DFT results

MoMnAs (P42/mmc) by r²SCAN -> V/N 15.0 Å3/atom
orthorhombic ordered PbMg0.5Zn0.5Te2 (Pmmm, #47) by r²SCAN -> V/N 30.4 Å3/atom
orthorhombic WO3 (Pbcn, #60) by HSE -> V/N 13.8 Å3/atom [observed: WO3 (P21/c): volume 13.22 Å³/atom (diffraction)]
orthorhombic CdAg2GeSSe3 (Amm2, #38) by GGA-PBEsol -> V/N 24.8 Å3/atom
orthorhombic SnCuNi (Imma, #74), at 4.5 GPa by PET-OMat-S (machine-learned potential) -> V/N 14.4 Å3/atom
monoclinic C18H10Cl2O2S2 (P2_1/c, #14) by r2SCAN+D3(BJ) -> V/N 11.0 Å3/atom [observed: volume 11.04 Å³/atom (130 K, diffraction)]
Sc5Ag4In (P4/mmm), +2.25% biaxial strain in the (001) plane by vdW-DF3-opt1 -> V/N 20.1 Å3/atom
Ca2ZrO4 (I4/mmm) by HSE -> V/N 14.4 Å3/atom
cubic Ga3Pu (Pm-3m, #221) by HSE -> V/N 19.2 Å3/atom
monoclinic V3CrP4 (Pm, #6) by GGA-PBEsol -> V/N 12.6 Å3/atom
tetragonal Ni2CoSi6 (I4/mmm, #139) by r²SCAN -> V/N 12.7 Å3/atom
tetragonal Ag2Au4Ca (I4/mmm, #139) by r²SCAN -> V/N 19.6 Å3/atom
rhombohedral Pt2Se3 (R-3m, #166) by rev-vdW-DF2 -> V/N 20.2 Å3/atom
tetragonal AlIr3 (I4/mcm, #140), at 15 GPa by MS-PBEl -> V/N 13.3 Å3/atom
monoclinic SnIn2Pd4Sb (Pm, #6) by r²SCAN -> V/N 19.4 Å3/atom
spinel Mg2GeO4, at 10 GPa by MACE-MPA-0+D3(BJ) (machine-learned potential) -> V/N 9.7 Å3/atom [observed: Mg2GeO4 (Fd-3m) at ambient pressure: volume 10.01 Å³/atom (diffraction)]
hexagonal FeTaSb (P6_3mc, #186) by SCAN+rVV10 -> V/N 16.6 Å3/atom
tetragonal ordered Hg0.6Zn0.4S (I-4m2, #119), +1% uniaxial strain along [001] by HSE -> V/N 23.5 Å3/atom
trigonal CoCdCsH6 (P312, #149), at 3 GPa by r²SCAN -> V/N 12.7 Å3/atom
orthorhombic CoGe2 (Cmce, #64) by MACE-MPA-0 (machine-learned potential) -> V/N 14.6 Å3/atom
hexagonal CdTi4SiC2 (P-6m2, #187) by r2SCAN+SOC -> V/N 13.9 Å3/atom
orthorhombic Ge5Si4C (Imm2, #44), +0.5% biaxial strain in the (001) plane by r²SCAN -> V/N 19.2 Å3/atom
tetragonal NiAuP (P4/nmm, #129) by r²SCAN -> V/N 14.4 Å3/atom
rhombohedral Tl3AsS3 (R3m, #160), -0.8% biaxial strain in the (0001) plane by vdW-DF-cx -> V/N 25.8 Å3/atom [observed: unstrained Tl3AsS3 (R3m): volume 26.41 Å³/atom (diffraction)]